Computed values

Within DFT (PBEsol), BaPbS₂ [Pm] is found to have a formation enthalpy of -1.36 eV atom⁻¹.
CsKRb₂Mg₄Bi₄ [I4mm] was studied in DFT (PBEsol), where its lowest ω_opt(Γ) (< 0 if imaginary) equals 48.76 1/cm.
In the lab, unstrained MoIr (Pmma) shows a band gap of 0 eV (a metal, no gap). Within HSEsol+SOC, B19 MoIr [Pmma] (+1% isotropic strain within the (001) plane) is found to have a calculated bandgap of 0.00 eV.
Pd2PtAl [P4/mmm] was studied in DFT (PBEsol), where its average volume per atom equals 14.3 Å^3/atom.
As measured, YPd2Sn (Fm-3m) at ambient pressure has a band gap of 0 eV (a metal, no gap). Within HSEsol, YPd₂Sn [Fm3̄m] (at 7.5 gigapascals) is found to have a calculated bandgap of 0.00 eV.
Within PET-MAD-S 1.6 (machine-learned potential), YLu₅Ru₄In₂ [I4/mmm] is found to have a shear sound speed (polycrystalline) of 2.104 km s⁻¹ and a Θ_D (elastic) of 255.6 K.
Within MS-B86bl, Co₃Si [P6₃/mmc] ([0001] axis strained by +2.4%, remaining dimensions unchanged) is found to have an average DOS within approximately ±0.2 eV of the Fermi level of 0.831 states/eV per atom, a ΔE vs. the undeformed cell of 8.778 meV atom⁻¹ and a tension-positive uniaxial stress of 11.45 GPa.
B₄AsP₃ [P6₃mc] was studied in DFT (r2SCAN), where its harmonic mean of the directional hole effective masses equals 0.327 m0, its largest normal-mode wavenumber at the simulation cell's Brillouin-zone center equals 798.5 1/cm and its energy of mixing ΔE_mix (reference states: BP and BAs, both in space group P63mc) equals 6.823 meV atom⁻¹.